- cubic HfCu3S4 [P-43m, no. 215]: DFT-PBEsol mean atomic volume 20.3 Å³/atom
- monoclinic Be3Cd2STe4 [Cm, no. 8]: MACE-MPA-0 (machine-learned potential) mean atomic volume 25.7 Å³/atom
- orthorhombic ordered In0.5Al0.5Sb [Pmn2_1, no. 31]: r²SCAN+D3(BJ)+SOC mean atomic volume 31.6 Å³/atom
- rhombohedral Au2GaSb [R-3m, no. 166]: DFT-r2SCAN theoretical band gap E_g 0.00 eV
- rhombohedral Sr4N2ClI [R-3m, no. 166]: DFT-r2SCAN CBM effective mass 0.53 m₀
- monoclinic K5H4F [C2/m, no. 12]: HISS theoretical band gap E_g 5.38 eV
- Ca2AlNbO6 [I4/m]: MACE-MPA-0 (machine-learned potential) lowest zone-centre optic mode frequency (negative when imaginary) -120.8 cm^-1
- monoclinic magnesium pyrovanadate [C2/m, no. 12], -1.5% biaxial strain in the (100) plane: r²SCAN+D3(BJ) static dielectric constant ε_0 51.9; vs experiment: unstrained Mg2V2O7 (P-1): static permittivity = 10.5 (polycrystal, microwave dielectric measurement)
- rhombohedral Ti2Pt2GeSi [R3m, no. 160]: DFT (LDA) CBM effective mass 0.52 m₀
- TiFe5 [Cmmm]: DFT-r2SCAN (remark: doubtful) mean atomic volume 12.2 Å³/atom
- cubic Ca2AuAs [Fm-3m, no. 225]: DFT-HSE06 theoretical band gap E_g 0.41 eV
- cubic Gd3AlC [Pm-3m, no. 221], -3.6% biaxial strain in the (001) plane, other dimensions held: PBEsol+U total magnetic moment per atom 4.27 μB/atom
- Co4Al5Si3 [P-43m]: revTPSS (remark: doubtful: it includes the strain energy of another functional's geometry) formation energy referenced to the Fm-3m phases of CoSi2 and CoAl2 -18.17 meV atom⁻¹
- orthorhombic Ca2PdO4 [Cmmm, no. 65]: vdW-DF3-opt2 theoretical direct band gap 1.295 eV
- trigonal InGa3As3Sb [P3m1, no. 156]: PET-MAD-S 1.6 (machine-learned potential) elastic stiffness coefficient c44 27.30 GPa, Voigt-Reuss-Hill Poisson ratio ν_VRH 0.260, hardness (Vickers, empirical estimate) 4.966 GPa, longitudinal acoustic velocity (polycrystalline average) 4.329 km/s, S-wave velocity of the polycrystalline material 2.467 km/s, elastic Debye temperature θ_D 276.4 K
- orthorhombic YAu4In [Cmmm, no. 65]: HSE03 mean atomic volume 19.8 Å³/atom
- orthorhombic VW [Cmmm, no. 65]: DFT-r2SCAN N(E) within ~0.4 eV of E_F 0.911 states/eV per atom, highest Gamma-point phonon wavenumber of the calculated cell 312.9 cm^-1
- Li2PtO3 [C2/m], +1.5% uniaxial strain along [100]: B3LYP theoretical band gap E_g 4.05 eV; vs experiment: unstrained Li2PtO3 (C2/m): band gap = 2.3 eV (UV-visible reflectance)
- Hf2SnSe6 [P-3m1]: rSCAN theoretical direct band gap 1.422 eV
- monoclinic Ca4ZnCuO6 [C2/m, no. 12]: DFT-r2SCAN mass per unit volume 4.227 g/cm³, ⟨d_NN⟩ 2.061 angstrom, lattice constant a 4.986 angstrom, b 12.33 angstrom, lattice parameter c 4.985 angstrom, angle β between the conventional lattice vectors a and c 99.07 °
- MgCuZn2Se4 [I-42m]: DFT-HSE06 elastic stiffness coefficient c11 49.13 GPa, elastic stiffness coefficient c12 69.01 GPa, elastic stiffness coefficient c13 54.03 GPa, elastic stiffness coefficient c33 70.89 GPa, elastic stiffness coefficient c44 19.38 GPa
- hexagonal Y3O [P6_322, no. 182]: r²SCAN-L theoretical band gap E_g 0.00 eV
- trigonal Ta4Nb5 [P-3m1, no. 164]: MACE-MPA-0 (machine-learned potential) (remark: without LO-TO splitting) highest phonon wavenumber at q = 0 (without LO–TO splitting) 191 cm^-1
- orthorhombic Na2SiS3 [Cmc2_1, no. 36]: DFT-r2SCAN lowest zone-centre optic mode frequency (negative when imaginary) 72.69 cm^-1, ⟨ε_∞⟩ 3.517, directionally averaged long-wavelength refractive index 1.875